Calculated properties

| formula | symmetry | system | method | remark | result | expt. |
|---|---|---|---|---|---|---|
| MgGa2SnN4 | I-42m | Pb-for-Sn substitution, 1 out of 4 | GGA-PBEsol | - | substitution energy E_sub 1.95 eV | - |
| KNaPH | P3m1 | - | r2SCAN+D3(BJ)-ATM | - | mean atomic volume 22.4 Å³/atom | - |
| Mg4Pt2PdIn | C2/m | - | PET-MAD-S 1.6 (machine-learned potential) | - | mean atomic volume 16.8 Å³/atom | - |
| FeCo3Ni8 | P-31m | - | MS-PBEl | - | density of electronic states g(E) within roughly 0.4 eV on either side of the Fermi level 0.923 states/eV per atom; spin polarisation of the electronic states near the Fermi level -65.62 %; maximum site-projected spin moment 2.982 μB | - |
| MoWO3 | R3c | - | TM | - | density of electronic states g(E) within roughly 0.4 eV on either side of the Fermi level 0.142 states/eV per atom | - |
| YWN3 | Cmcm | (0 0 1) face, film thickness 9.0 Å | r2SCAN+rVV10+SOC | - | calculated lowest direct bandgap 1.830 eV | - |
| IrCo8 | I4/mmm | (0 0 1) face, film thickness 5.3 Å | GGA-PBEsol | - | density of electronic states g(E) within roughly 0.2 eV on either side of the Fermi level 1.586 states/eV per atom; spin polarisation of the electronic states near the Fermi level -70.18 %; maximum site-projected spin moment 1.921 μB | - |
| Sc8As4S3 | C2/m | W substituting for Sc (next to 2 As and 3 S), 1 in 16 | LDA | - | density of electronic states g(E) within roughly 0.4 eV on either side of the Fermi level 0.457 states/eV per atom | - |
| TaNbSn4 | I4/mcm | As substituting for Sn, 1 in 16 | r2SCAN+SOC | - | substitution energy E_sub -0.37 eV | - |
| MgSc5Cu3Ni3 | Imm2 | - | optPBE-vdW | doubtful: it includes the strain energy of another functional's geometry | ΔEf -0.39 eV per atom | - |
| CoPd3 | I4/mmm | - | PBEsol+SOC | - | density of electronic states g(E) within roughly 0.2 eV on either side of the Fermi level 1.138 states/eV per atom; maximum site-projected spin moment 2.043 μB; largest absolute orbital contribution to an atom's magnetic moment 0.120 μB | CoPd3 (alloy, Fm-3m): ordered moment 2 μB (for Co, neutron diffuse scattering) |
| Ta2MoN3 | Pmc21 | - | GGA-PBEsol | without LO-TO splitting | highest Γ-point phonon frequency 706 1/cm | - |
| HgI2Cl | P1 | Te-for-I substitution (site 3 of 4), 1 out of 16 | rVV10 | - | total magnetic moment per cell 1 μB; maximum site-projected spin moment 0.371 μB | - |
| Ti5NbIr6 | Immm | - | r²SCAN | - | lattice constant a 4.186 Å; lattice parameter b 7.019 Å; lattice parameter c 12.24 Å | - |
| VTlF2 | - | slab cut parallel to the (11-20) plane, ≈10-Å-thick layer, indices in the ordered crystal's lattice basis | GGA-PBEsol | - | lattice constant a 5.654 Å; lattice parameter b 8.519 Å; avg. NN distance rNN 2.313 Å; vertical height h between the lowest and highest atoms 7.980 Å | - |
| AgHgSBr | Pmma | Te substituting for S, 1 in 8 | HSE06 | doubtful: it includes the strain energy of another functional's geometry | substitution energy E_sub 0.08 eV | - |
| CoNi3Cu2 | Pmn21 | (1 0 0) face, film thickness 7.4 Å | GGA-PBEsol | - | avg. NN distance rNN 2.371 Å; slab thickness d between the centres of the outermost atoms 6.108 Å; minimum interatomic distance 2.283 Å | - |
| rock-salt YN | - | - | HSE06 | - | calculated maximum gap around the Fermi energy 1.114 eV; calculated HOMO-LUMO energy gap ΔEHL 1.114 eV | band gap 1.5 eV |
| Sr2GeO4 | I4/mmm | - | N12 | - | calculated bandgap energy 3.04 eV | - |
| ZrNbRu2 | P4/mmm | Ti-for-Zr substitution, 1 out of 8 | PET-OMat-S (machine-learned potential) | - | substitution energy E_sub -0.12 eV | - |
| Sc3HfPd4 | R-3m | - | SevenNet-0 (machine-learned potential) | without LO-TO splitting | highest Γ-point phonon frequency 155 1/cm | - |
| Cs2IrCl4Br2 | I4/mmm | - | GGA-PBEsol | - | density of electronic states g(E) within roughly 0.2 eV on either side of the Fermi level 0.809 states/eV per atom; spin polarisation of the electronic states near the Fermi level -70.19 %; polycrystalline shear modulus in the Voigt-Reuss-Hill approximation 5.98 GPa; polycrystalline Young's modulus (Hill) 15.33 GPa; elastic constant C11 22.27 GPa; elastic constant C12 6.17 GPa | - |
| CdZnSn2As4 | I-4 | - | TASK | - | electron effective mass 0.04 m0 | - |
| Li2O | Fm-3m | (311) surface, 13.8 Å film | LDA | doubtful: it includes the strain energy of another functional's geometry | surface formation energy 1.72 J/m² | - |